Simulation summary

| Formula | Symmetry | System | experimental value | Theory | Calculated Eg [eV] |
|---|---|---|---|---|---|
| monoclinic Al₂CuLiSe₂S₂ | C2, #5 | - | - | HSE06 | 3.36 |
| SrAu2S2 | P-3m1 | - | - | HSE06 | 0.00 |
| triclinic C₉H₈ClNO₃ | P-1, #2 | at 3 GPa | - | evGW0@r2SCAN | 5.36 |
| orthorhombic HgLi₂SiS₂Se₂ | Ama2, #40 | - | - | PBEsol+D3 | 1.46 |
| hexagonal chromium nitride | P6₃mc, #186 | - | - | r2SCAN | 0.00 |
| monoclinic C₆H₁₈SSi₂ | C2/c, #15 | at 2 GPa | - | HSE06+D3 | 6.44 |
| tetragonal Al₆MnLa | P4/mmm, #123 | opposite spins on successive (100) layers | - | r2SCAN | 0.00 |
| Sc4Po3Te | Pm-3m | - | - | optB88-vdW | 0.00 |
| Hf3Nb4N7 | C2/m | - | - | HISS | 0.00 |
| rhombohedral Mo₂Hf₂C₃ | R-3m, #166 | - | - | r2SCAN+rVV10 | 0.00 |
| hexagonal GeCN₂ | P6₃/mmc, #194 | - | - | PBEsol+SOC | 0.19 |
| tetragonal CHN | I4mm, #107 | - | - | rVV10 | 6.32 |
| AlB2-type yttrium diboride | - | - | band gap = 0 eV (metallic, no gap) | PBEsol | 0.00 |
| SrAl2ZrO6 | R32 | - | - | optB88-vdW | 3.47 |
| cubic LiRb₂SbF₆ | Fm-3m, #225 | - | - | PBEsol | 4.12 |
| hexagonal lutetium monotelluride | P-6m2, #187 | - | - | HSE06 | 0.00 |
| monoclinic HgSn₂PbTe₄ | P2/m, #10 | - | - | PBEsol | 0.00 |
| tetragonal ScLaSrO₄ | I4mm, #107 | - | - | GW (G0W0@r2SCAN) | 5.12 |
| tetragonal CuKCs₄O₂Se | P4/mmm, #123 | - | - | GW (G0W0@r2SCAN) | 1.91 |
| Pb2Zn3S5 | R3m | at 6 GPa | - | M06-HF | 5.38 |
| HgZn5S5Se | P3m1 | -2.4% uniaxial strain along [0001] | - | M11 | 6.77 |
| hexagonal Bi₂InAu₂ | P6₃/mmc, #194 | at 6 GPa | - | BLYP | 0.00 |
| monoclinic InHgSb | C2/m, #12 | - | - | HSE06 | 0.00 |
| rhombohedral magnesium thioaluminate | R-3m, #166 | - | MgAl2S4 (Pnma): optical gap = 4.33 eV (at 13 K, by optical absorption, on a single crystal) | HSEsol | 2.90 |